Simulation summary

We ran r2SCAN+rVV10 on NaHPO3F in Cc and found that its V/N is 12.6 Å³ per atom. When the calcium yttrium hydride Ca2YH7 in Immm is calculated with PBE, the V/N is 11.3 Å³ per atom. When Na2GeO3 in Cmc21 is calculated with HSE06, the V/N is 13.9 Å³ per atom. Experiment gives it a volume of 13.83 Å³/atom (diffraction). We ran r2SCAN on the lithium iron vanadium oxide Li2FeVO4 in Cm and found that its V/N is 8.7 Å³ per atom. When the rubidium tantalum sulfide Rb3TaS4 in Pnma is calculated with r2SCAN+rVV10, the V/N is 31.5 Å³ per atom. When CrB in Cmcm is calculated with r2SCAN, the V/N is 8.3 Å³ per atom. In the lab, it shows a volume of 8.55 Å³/atom (diffraction). We ran r2SCAN on the magnesium antimonide Mg3Sb2 in P-4m2 and found that its V/N is 29.3 Å³ per atom. When Mg3Sb2 (P-3m1) is measured, the volume is 26.18 Å³/atom (diffraction). We ran r2SCANh on the copper fluoride CuF3 in R-3c and found that its V/N is 10.9 Å³ per atom. When MgZn intermetallic in Pm-3m is calculated with r2SCAN, the V/N is 17.4 Å³ per atom. We ran r2SCAN+U on the rubidium chromium oxide RbCrO2 in R-3m and found that its V/N is 13.0 Å³ per atom. When the rubidium potassium thallium fluoride Rb2KTlF6 in Fm-3m is calculated with HSE06, the V/N is 20.4 Å³ per atom. We ran r2SCAN+rVV10 on SrIBr in Pbcm and found that its V/N is 35.6 Å³ per atom. When chalcopyrite BeGeAs2 is calculated with r2SCANh, the V/N is 19.6 Å³ per atom. When the aluminum rhenium oxide AlReO4 in C2/m is calculated with r2SCAN, the V/N is 9.7 Å³ per atom. We ran r2SCAN+D4 on the zirconium niobium iodide ZrNbI5 in P-1 and found that its V/N is 34.5 Å³ per atom. When IrIn4 intermetallic in Im-3m is calculated with r2SCAN, the V/N is 24.3 Å³ per atom. When A15 SnZr3 is calculated with PBEsol, the V/N is 21.5 Å³ per atom. When SnZr3 (Pm-3n) is measured, the volume is 22.31 Å³/atom (diffraction). When the yttrium palladium boride YPd3B2 in P6/mmm is calculated with PBE, the V/N is 14.0 Å³ per atom. When BaGaGeH in P3m1 is calculated with HSE06, the V/N is 21.3 Å³ per atom. When Na4Cu4Se3S in P63/mmc is calculated with r2SCAN, the V/N is 19.4 Å³ per atom. We ran HSE06 on CaAl2Si2-type Mg2BaAs2 and found that its V/N is 27.0 Å³ per atom. We ran r2SCAN+rVV10 on CsK2Br3 in Cmcm and found that its V/N is 48.2 Å³ per atom. We ran r2SCAN+rVV10 on K5I4Br in Immm and found that its V/N is 41.4 Å³ per atom. When ZnRh2O4 in Fd-3m is calculated with r2SCAN+rVV10, the V/N is 10.9 Å³ per atom. When it is measured, the volume is 11.12 Å³/atom (diffraction). We ran r2SCAN on B2 YCd in Pm-3m and found that its V/N is 26.1 Å³ per atom. In experiments on it, the volume is 25.72 Å³/atom (diffraction). When the manganese nitride Mn5N3 in I4/mmm is calculated with r2SCAN, the V/N is 10.7 Å³ per atom. When Ti3Tc2 intermetallic in I4/mmm is calculated with PBEsol, the V/N is 14.9 Å³ per atom. When Zr4NiPt intermetallic in I422 is calculated with r2SCAN, the V/N is 19.4 Å³ per atom. We ran r2SCAN on the rubidium sodium vanadium oxide Rb2NaVO4 in P21/m and found that its V/N is 17.6 Å³ per atom. We ran r2SCAN on the zirconium platinum germanide ZrPtGe in Pnma and found that its V/N is 17.1 Å³ per atom. Experimentally, it has a volume of 16.91 Å³/atom (295 K, diffraction). When the magnesium lead arsenide Mg2PbAs2 in P-3m1 is calculated with r2SCAN+rVV10, the V/N is 24.3 Å³ per atom. When the potassium cobalt sulfide KCoS2 in C2/c is calculated with r2SCAN, the V/N is 24.1 Å³ per atom.